## monoclinic CuNb3O8 (space group P2_1/c, no. 14)
optB88-vdW results
formation energy: -2.60 eV/atom

## rocksalt rubidium fluoride (space group Fm-3m, no. 225)
r2SCAN results
formation energy: -2.87 eV/atom
lab value: formation enthalpy = -132.8 kcal/mol (298 K)

## ThOS (space group P4/nmm)
r2SCAN, corrected for spin-orbit coupling results
formation energy: -3.36 eV/atom

## gamma-titanium monoaluminide (space group P4/mmm, no. 123)
rVV10 results
formation energy: -0.40 eV/atom
lab value: formation enthalpy = -72.7 kJ/mol, or -0.377 eV per atom

## ε-tellurium(IV) iodide
revTPSS results
remark: it relaxed far from the starting structure
formation energy: -0.12 eV/atom
lab value: TeI4 (phase not stated): formation enthalpy = -45.18 kJ/mol, or -0.09365 eV/atom (298.15 K, vapour pressure)

## demicheleite-(I) (bismuth thioiodide)
optB88-vdW results
formation energy: -0.46 eV/atom
lab value: formation enthalpy = -121.2 kJ/mol (powder, 298 K, EMF with an ionic-liquid electrolyte)

## orthorhombic NaBaP3O9 (space group P2_12_12_1, no. 19)
r2SCAN+D3 results
formation energy: -2.65 eV/atom

## ZnIn2Te4 (space group I-4)
B3LYP results
formation energy: -0.56 eV/atom

## Heusler Ni2NbGa (space group Fm-3m)
HSE06+D3 results
formation energy: -0.45 eV/atom

## ReB4 (space group P63/mmc)
r2SCAN+rVV10 results
formation energy: -0.20 eV/atom

## α-trizinc diphosphide (space group P4_2/nmc, no. 137)
r2SCAN+D4 results
formation energy: -0.27 eV/atom
lab value: formation enthalpy = -159 kJ/mol (298 K, relative to white phosphorus)

## PbCl2-type thorium disulphide
PBEsol results
formation energy: -2.06 eV/atom
lab value: formation enthalpy = -627.6 kJ/mol (orthorhombic, 298 K)